DFT (PBEsol) run on La-123 (Ba2LaCu3O7) (remark: doubtful) finished: density of states within about 0.4 eV of the Fermi level = 0.339 states/eV per atom
DFT (r2SCAN) run on trigonal TiSSe (P3m1) finished: density of states within about 0.2 eV of the Fermi level = 0.182 states/eV per atom, mean Fermi velocity = 3.563 10⁵ m/s
DFT (r2SCAN) run on orthorhombic TiNiGe2 (Pmn2_1), (001)-plane biaxial strain: -2.25% finished: lattice constant a = 3.772 Å, lattice constant b = 5.787 Å, lattice constant c = 5.234 Å, density = 7.319 g/cm³, mean distance to the nearest neighbour = 2.418 Å, shortest distance from Ni to its first shell of neighbours = 2.368 Å
WC run on B1 InN (remark: doubtful) finished: density of states within about 0.2 eV of the Fermi level = 0.018 states/eV per atom
HSE06@PBE run on monoclinic GeSiN2O (Cm), uniaxial strain ∥ [010]: +1.5% finished: calculated smallest direct gap = 4.683 eV
DFT (PBE) run on cubic Sr2CrReO6 (Fm-3m), (001) biaxial strain, ε∥ = +1%, ε⊥ = 0 (remark: doubtful) finished: magnetic moment = 0.1 μB/atom [experiment: Sr2CrReO6 (Fm-3m): saturation moment per atom 0.129 μB (film, magnetometry)]
DFT (PBEsol) run on tetragonal Li3La (P4/mmm) finished: volume = 26 Å³/atom
DFT (LDA) run on hexagonal ordered InTe0.5Se0.5 (P-6m2), (0001) biaxial strain, ε∥ = +4.5%, ε⊥ = 0 finished: energy relative to the unstrained cell = 29.60 meV/atom, mean in-plane stress, positive in tension = 3.059 GPa